DFT results

According to r2SCAN+D3(BJ), the (110) chalcopyrite AlCuS2 surface (slab thickness = 7.5 Å) has an electron affinity of 3.64 eV.
At the PBE+D3(BJ) level, the (100) surface of In4AlP5 in I-4 (18.5 Å film) shows an electron affinity of 3.38 eV.
According to HSEsol, Sb(Ge) in GeSi2N4 in Cc, No. 9 (1 out of 4) has a calculated widest gap near the Fermi level of 1.856 eV, a calculated gap between filled and empty levels of 0.832 eV, a net spin moment of the cell of 0.996 μB and a largest spin moment on one atom of 0.196 μB.
At the DFT (PBE) level, the (010) surface of Ni2GeSi in Pmc21 (11.2 Å film) shows a density of states within about 0.2 eV of the Fermi level of 0.503 states/eV per atom.
At the DFT (r2SCAN) level, Al(Si) (site 1 of 4) in GeSi4C4Sn in Cm, No. 8 (1 out of 12) shows a density of states within about 0.4 eV of the Fermi level of 0.046 states/eV per atom.
According to HSEsol, a (101) thin film of rubidium indium telluride (RbInTe2) (approximately 8 Å thick, with K on the outermost Rb sites) has a calculated smallest direct gap of 2.197 eV.
According to DFT (PBE), a neutral O vacancy (site 8 of 8) in Ba4FeNiO8 in Pc (28-atom cell, from the pure elements) has a formation energy of 1.41 eV.
At the DFT (PBE) level, the (001) surface of FeB-type MnB in Pnma (8.2 Å film) shows a surface energy of 3.25 J/m2.
At the DFT (r2SCAN) level, GaBNP in Pmn21, No. 31 shows a calculated band gap of 1.21 eV.
At the PW91 level, Mo substituting for Mn in L10 MnGa in P4/mmm (under +1.5% of biaxial strain in the (001) plane, 25% Mo) shows a density of states within about 0.4 eV of the Fermi level of 0.556 states/eV per atom, a spin polarisation near the Fermi level of -13.17 %, a net spin moment of the cell of 8.767 μB and a largest spin moment on one atom of 2.812 μB.
At the BLYP level, the (001) rocksalt SnSe surface (slab thickness = 6.0 Å) (remark: doubtful: it includes the strain energy of another functional's geometry) shows a surface energy of -0.01 J/m2.
According to r2SCAN+rVV10, C(N) (site 1 of 3) in ordered Hf0.4Zr0.6N in C2/m, No. 12 (doped with 20% carbon) has a density of states within about 0.4 eV of the Fermi level of 0.266 states/eV per atom.
According to DFT (r2SCAN), Sn(Co) in fcc Co (1 out of 27) (remark: doubtful) has a net spin moment of the cell of 47.52 μB.
At the AM05 level, the (11-20) Al4PAs2Sb surface in R3m, No. 160 (slab thickness = 4.1 Å) shows an electron affinity of 3.48 eV.
At the DFT (PBE) level, NaLiCu2O2 in Immm (remark: doubtful: it includes the strain energy of another functional's geometry) shows a formation energy of -1.04 eV/atom.
According to HSEsol, Al(Pb) (3-fold site) in ZnPbSSe in P3m1, No. 156 (doped with 12.5% aluminum) (remark: doubtful) has a net spin moment of the cell of 0.000 μB and a largest spin moment on one atom of 0.000 μB.
According to HSE06@PBE, the (001) surface of KF in Fm-3m (15.9 Å film) has a calculated band gap of 7.18 eV. As measured, bulk KF (Fm-3m) has a band gap of 11.0 eV.
At the DFT (LDA) level, Se(Br) in cubic double perovskite InAgCs2Br6 (doped with 8.33% selenium) shows a calculated widest gap near the Fermi level of 0.293 eV and a calculated gap between filled and empty levels of 0.000 eV. Experiment gives undoped InAgCs2Br6 (Fm-3m) an optical gap of 2.36 eV (powder, diffuse reflectance).
At the DFT (PBEsol) level, the (001) surface of Hf2ZrC3 in Immm (4.9 Å film) shows a surface energy of 3.98 J/m2.
At the GLLB-SC level, magnesium cadmium zinc sulfide (MgCd2ZnS4) in I-4, No. 82 shows a hole mass (harmonic mean over directions) of 0.508 m_e.
At the revPBE level, the (110) ordered Sc0.5In0.5N surface in P4/mmm, No. 123 (slab thickness = 6.8 Å) shows a work function of 3.56 eV.
At the DFT (PBE) level, Cd(Al) (next to 7 Al and 5 Ni) in Ni-Al compound Ni3Al5 in C2/m, No. 12 (1 out of 20) shows a density of states within about 0.4 eV of the Fermi level of 0.414 states/eV per atom.
According to PBE0@PBE, the (110) ordered Hf0.5Zr0.5O2 surface in I41/a, No. 88 (slab thickness = 3.6 Å) has an electron affinity of 1.34 eV.
At the revPBE level, tetrataenite (NiFe) shows a magnetic moment of 1.66 μB/atom. Experiment gives Fe0.5Ni0.5 (alloy, Fm-3m) a saturation moment per atom of 1.65 μB (magnetisation).
According to DFT (PBE), the (010) ordered TiSi0.5Ge0.5 surface in P-6m2, No. 187 (slab thickness = 5.2 Å) has a calculated band gap of 0.00 eV.
At the DFT (PBEsol) level, the (11-20) surface of InScZnO4 in R3m (3.4 Å film) shows a calculated smallest direct gap of 2.364 eV.
According to r2SCAN+D3(BJ), N(C) (site 2 of 3) in tin carbide (SnC) in P63mc, No. 186 (1 out of 24) (remark: doubtful: the moment doesn't fit the electron count, so bands are partly filled on this k-mesh) has a net spin moment of the cell of 0.554 μB and a largest spin moment on one atom of 0.073 μB.
At the HSE06+D3(BJ) level, Si(Al) (site 1 of 2) in indium gallium aluminum phosphide (InGaAlP3) in P3m1, No. 156 (1 out of 6) shows a calculated widest gap near the Fermi level of 1.569 eV, a calculated gap between filled and empty levels of 0.000 eV, a net spin moment of the cell of 1 μB and a largest spin moment on one atom of 0.074 μB.
According to DFT (PBE), B(i)^0 in δ-MoN in P63mc, No. 186 (32-atom host supercell, Mo-rich regime) has a formation energy of 3.67 eV.
According to PET-OMat-S (machine-learned potential), the La-Pd-Pt compound LaPd3Pt2 in P6/mmm, No. 191 has a shear modulus (Hill average) of 48.48 GPa, a Young's modulus (Hill average) of 130.3 GPa, an elastic constant C11 of 188.1 GPa, an elastic constant C12 of 117.0 GPa, an elastic constant C13 of 97.31 GPa and an elastic constant C33 of 261.4 GPa.
At the DFT (PBEsol) level, the (001) Mo surface (slab thickness = 9.4 Å) shows a density of states within about 0.2 eV of the Fermi level of 0.964 states/eV per atom.
According to DFT (LDA), a 2D sheet of copper selenide (CuSe) in Pmmn, No. 59 (N = 4 layers) has a cleavage energy of 0.31 J/m2.